Calculated properties

Ba3Te2O9 (No. 194); r²SCAN; volume: 16.3 Å³ per atom; vs experiment: volume 15.19 Å³/atom (diffraction)
Ni2HfSi3 (No. 139); r²SCAN; computed band gap: 0.00 eV
SnBaNa2Te4 (No. 121), element: Sn; r²SCAN+rVV10, calibrated; isomer shift of ¹¹⁹Sn: 1.80 mm/s
double perovskite TaLuBa2O6; r²SCAN; density: 8.19 g/cm³; energy above competing phases: -100 meV/atom; cohesive energy: 6.83 eV/atom